Calculated properties

## NiAs-type vanadium monosulfide (space group P63/mmc)
DFT (LDA) results
calculated electronic band gap: 0.00 eV

## MgPd3 (space group Pm-3m), keeping the MgAg3 lattice
SCAN results
calculated electronic band gap: 0.00 eV

## BiSbSe3, free-standing 2D crystal
GLLB-SC results
calculated electronic band gap: 1.26 eV

## wurtzite zinc oxide (space group P63mc)
GW (G0W0 from PBE) results
calculated electronic band gap: 2.02 eV
experimental value: band gap 3.2 eV (300 K)

## In5AlN6 (space group Cm), under 7.5 GPa
HSE06@PBE results
calculated electronic band gap: 1.30 eV

## ZrOs2 (space group P63/mmc)
DFT-PBEsol results
calculated electronic band gap: 0.00 eV
experimental value: band gap 0 eV (a metal, no gap)

## Hf3ScTi4Si8 (space group Pm), biaxially strained by +1.6% in the (001) plane
DFT-PBE results
calculated electronic band gap: 0.00 eV

## titanium dioxide (space group P42/nmc)
GW (G0W0 from LDA) results
calculated electronic band gap: 3.90 eV
experimental value: TiO2 (phase not stated): band gap 3.0 eV (bulk)

## In4Al2P3As3 (space group Pmm2), -3% biaxial strain in the (001) plane
DFT-PBEsol results
calculated electronic band gap: 0.64 eV

## CdHgZnS3 (space group P3m1)
DFT (LDA) results
calculated electronic band gap: 0.36 eV

## Sc4InBN6 (space group P3m1)
HSE03 results
calculated electronic band gap: 1.55 eV

## Nb3ZrO8 (space group Cmmm), biaxially strained by +1.2% in the (010) plane
DFT-PBEsol results
calculated electronic band gap: 0.00 eV